Compound & Space group & System & Theory & Remark & Result & expt. \\
\hline
NaMo$_{3}$Se$_{3}$ (0001) & P6$_{3}$/m, #176 & 8.9-Å-thick slab & PBEsol & - & mean nearest-neighbour distance 2.619 Å; slab thickness between the outermost nuclei 6.867 Å; shortest interatomic distance d$_{min}$ 2.498 Å & - \\
Cd$_{3}$SSe$_{2}$ (10$\bar{1}$0) & P$\bar{3}$m1, #164 & 3.4-Å-thick slab & PBEsol & - & mean nearest-neighbour distance 2.520 Å; slab thickness between the outermost nuclei 3.136 Å; shortest interatomic distance d$_{min}$ 2.460 Å & - \\
antifluorite Mg$_{2}$Si (110) & - & 4.5-Å-thick slab & PBE+D3(BJ) & doubtful: it includes the strain energy of another functional's geometry & specific surface energy 1.00 J m⁻² & - \\
ordered Sn$_{0.25}$Ge$_{0.25}$Si$_{0.5}$O$_{2}$ & P1, #1 & - & SevenNet-l3i5+D3(BJ) (machine-learned potential) & - & Hill-averaged shear modulus G$_{H}$ 16.33 GPa; E$_{Hill}$ 39.20 GPa; highest phonon frequency at q = 0 for the cell used in the calculation 1109 cm⁻¹; mixing energy relative to GeSiO$_{4}$ and SnSiO$_{4}$ in the C2 structure -5.600 meV/atom; ν (Hill average) 0.200; v$_{L}$ (polycrystal) 3.707 km/s & - \\
B1 InN (001) & - & 14.0-Å-thick slab & r²SCAN+D4 & - & average DOS within approximately ±0.2 eV of the Fermi level 0.108 states/eV per atom & - \\
Hf$_{6}$ZrC$_{7}$ & R$\bar{3}$m, #166 & - & PBEsol & - & average DOS within approximately ±0.4 eV of the Fermi level 0.153 states/eV per atom & - \\
ordered W$_{0.75}$Mo$_{0.25}$Si$_{2}$ & P2/m, #10 & neutral W vacancy (site 1 of 2), 24-atom host supercell, chemical potentials taken from the elemental phases & LDA & doubtful: it includes the strain energy of another functional's geometry & energy of formation 3.55 eV & - \\
wurtzite MgTe & - & Bi atom occupying a Mg lattice site, on 1 of 18 sublattice sites & MS2 & - & net spin magnetization integrated over the cell 1 Bohr magnetons; maximum site-projected spin moment 0.448 Bohr magnetons & - \\
rhombohedral GeSe & - & - & TPSS & - & calculated VBM–CBM gap 0.28 eV & GeSe (Pnma): band gap = 1.13 eV (single crystal, room-temperature absorption) \\
cubic BaPtAs (001) & - & 6.7-Å-thick slab & PBEsol & - & work function Φ 3.39 eV & - \\
CoCu$_{2}$ & P$\bar{3}$m1, #164 & - & PET-OMat-S (machine-learned potential) & - & average volume per atom 11.5 Å3/atom & - \\
GeBiSbTe4 & R3m & - & PBE & doubtful: it includes the strain energy of another functional's geometry & formation energy per atom -0.15 eV per atom & - \\
LaY$_{3}$N$_{4}$ & Pm$\bar{3}$m, #221 & - & optB88-vdW & doubtful: it includes the strain energy of another functional's geometry & mixing energy relative to LaN and YN in the Fm$\bar{3}$m structure 81.96 meV/atom & - \\
PdAuSn$_{8}$ (100) & C222, #21 & 6.6-Å-thick slab & LDA & - & specific surface energy 0.64 J m⁻² & - \\
V$_{3}$Co$_{2}$NiSi$_{3}$ & P3m1, #156 & - & PBE & - & unit cell dimension a 3.826 Å; lattice parameter c 9.641 Å & - \\
Sc2TiRu3 & P-3m1 & - & r2SCAN & doubtful & average DOS within approximately ±0.4 eV of the Fermi level 0.589 states/eV per atom & - \\
FeB (110) & I4$_{1}$/amd, #141 & 5.1-Å-thick slab & PBEsol & - & work function Φ 5.31 eV & FeB (Pnma): work function = 3.6 eV \\
HfTiSe2Te2 & P3m1 & Sb substituting for Te (next to 3 Ti), 1 in 8 & PBE+D3(BJ) & - & unit cell dimension a 3.666 Å; lattice parameter c 12.56 Å; avg. dopant–NN distance (3 neighbors) 2.840 Å; change in cell volume per atom -0.861 % & - \\
Ti$_{8}$C$_{5}$ & R$\bar{3}$m, #166 & neutral C vacancy (site 1 of 3), 26-atom supercell & r2SCAN & - & average DOS within approximately ±0.4 eV of the Fermi level 0.560 states/eV per atom & - \\
InGaS2 & P-6m2 & Sn substituting for Ga, 1 in 8 & LDA & doubtful: it includes the strain energy of another functional's geometry & energy of substitution 1.47 eV & - \\
InAl2P3 & P3m1 & (11-20) surface, 6.0 Å film & LDA & - & electron affinity χ 5.14 eV & - \\
CuAgZn$_{4}$In$_{2}$Se$_{8}$ & Amm2, #38 & - & optB88-vdW & doubtful: it includes the strain energy of another functional's geometry & mixing energy relative to CuZn$_{2}$InSe$_{4}$ and AgZn$_{2}$InSe$_{4}$ in the I$\bar{4}$2m structure 3.277 meV/atom & - \\
FeCoC$_{2}$O$_{6}$ & R$\bar{3}$, #148 & Cr atom occupying a Co lattice site, on 1 of 4 sublattice sites & LDA & - & net spin magnetization integrated over the cell 27 Bohr magnetons; maximum site-projected spin moment 3.553 Bohr magnetons & - \\
ordered AlSe$_{0.5}$S$_{0.5}$ & P6$_{3}$mc, #186 & isolated sheet, 2 layers thick & PBE+D3(BJ) & - & directional harmonic mean hole mass ⟨1/m$_{h}$*⟩⁻¹ 4.472 m₀ & - \\
Sn2Ge2SeTe3 & Cm & (010) surface, 8.6 Å film & HSE06@PBE & - & calculated smallest valence-to-conduction band gap at the same k-point 1.144 eV & - \\
Ag$_{2}$CuSn & Pmn2$_{1}$, #31 & - & PET-OMat-S (machine-learned potential) & - & Hill-averaged shear modulus G$_{H}$ 18.75 GPa; E$_{Hill}$ 52.22 GPa & - \\
NbMoS2Se2 & P3m1 & - & PBE & doubtful & average DOS within approximately ±0.4 eV of the Fermi level 0.378 states/eV per atom & - \\
Ga$_{2}$AlAsSb$_{2}$ & Imm2, #44 & neutral antisite As on the Ga sublattice (next to 4 Sb), 30-atom host supercell, chemical potentials taken from the elemental phases & PBE & - & energy of formation 1.39 eV & - \\
W$_{2}$NbS$_{4}$Se$_{2}$ & Cm, #8 & - & optB88-vdW & - & total DOS at the Fermi energy 0.367 states/eV per atom & - \\
ordered PbS$_{0.5}$Se$_{0.5}$ & R$\bar{3}$m, #166 & - & r²SCAN+rVV10 & doubtful: it includes the strain energy of another functional's geometry & formation energy per atom -0.71 eV per atom & - \\
BeZn3O4 & I-42m & neutral Zn vacancy (site 1 of 2), 32-atom cell & PBEsol & - & average displacement of first-nearest-neighbor atoms away from the defect site 0.216 Å; maximum displacement of a host atom from its unrelaxed position 0.216 Å & - \\
Hf2TiN3 & Immm & (001) surface, 18.9 Å film & PBE & - & specific surface energy 2.75 J m⁻² & - \\